First-principles data

Calculations on VSb₃Se₈ (R3̄m, No. 166) with vdW-DF yield a calculated band gap of 0.00 eV.
With rev-vdW-DF2, we obtain for GeBiSe₃ (R3̄, No. 148) (remark: doubtful: two programs disagree under rev-vdW-DF2) a calculated band gap of 0.14 eV.
Calculations on Zn2Cd2SSeTe2 (Amm2) with PBEsol+D3(BJ) yield a calculated band gap of 0.63 eV.
Calculations on orthorhombic SiS2 (Ibam) (-4.5% biaxial strain in the (010) plane) with HSE06+D3 yield a calculated band gap of 3.87 eV.
Calculations on Zn₆HgCd₃S₁₀ (Pm, No. 6) with HSE06 yield a calculated band gap of 2.18 eV.
With revPBE0, we obtain for SnInTe (R3̄m, No. 166) (remark: doubtful) a calculated band gap of 0.68 eV.
Calculations on AgLiNi₄Zr₄ (P4/m, No. 83) with PBEsol yield a calculated band gap of 0.00 eV.
With HSE06, we obtain for Ga₃Ba₇O₂ (Cmmm, No. 65) a calculated band gap of 0.00 eV.
Calculations on SnAlV₆ (Pm3̄, No. 200) with HISS yield a calculated band gap of 0.00 eV.
Calculations on AlIn₃N₂As₂ (Pm, No. 6) with LAK yield a calculated band gap of 0.00 eV.
With HSE06, we obtain for ZrSSe (P6₃mc, No. 186) (lattice fixed to that of SnSSe) a calculated band gap of 1.46 eV. Measurements on unstrained ZrSSe (alloy, P-3m1) find a band gap of 1.32 eV (optical absorption).
Calculations on C₁₀H₁₀Br₂O₂ (Cc, No. 9) with optB88-vdW yield a calculated band gap of 1.71 eV.
With HISS, we obtain for V₂Bi₃ScO₉ (C2/m, No. 12) (remark: doubtful: the run may have ended in a false, metastable or unconverged electronic or spin state) a calculated band gap of 0.00 eV.
With r²SCAN, we obtain for Hg2Mg6S7Se (P3m1) a calculated band gap of 1.55 eV.
Calculations on beta-Al2TiO5 (Cmcm) with revTPSS yield a calculated band gap of 3.14 eV.
With PBEsol, we obtain for Sn₃Sb (I4̄2d, No. 122) a calculated band gap of 0.00 eV.
With HSE06, we obtain for HfMg₂O₄ (C2/m, No. 12) a calculated band gap of 5.55 eV.
Calculations on Al₂Co (Fddd, No. 70) with PBEsol+DMFT yield a calculated band gap of 0.00 eV.
Calculations on K7Au5Sb4O16 (P2) (on the lattice of K7Ag5Sb4O16) with HSE06 yield a calculated band gap of 2.08 eV.
Calculations on PdV₇ (I4/mmm, No. 139) with r²SCAN yield a calculated band gap of 0.00 eV.
Calculations on C5H9NO3S (P1) (at 3 GPa) with DD-r2SCANH yield a calculated band gap of 7.20 eV.
Calculations on VNi (P4/mmm) (-0.5% uniaxial strain along [001]) with rSCAN yield a calculated band gap of 0.00 eV.
With rVV10, we obtain for C₄H₂N₄S₄ (C2/c, No. 15) (pressurized to 4.5 GPa) a calculated band gap of 2.76 eV.
With r2SCAN+rVV10, we obtain for HgMnH6 (C2/m) a calculated band gap of 0.00 eV.